Calculated properties

BWO (space group Aea2, no. 41)
functional: PBEsol
remark: without LO-TO splitting
highest zone-center phonon frequency: 970 cm⁻¹
lab value: Bi2WO6 (orthorhombic Aurivillius, Pca21): highest zone-centre phonon = 816 cm⁻¹ (powder, 300 K, Raman)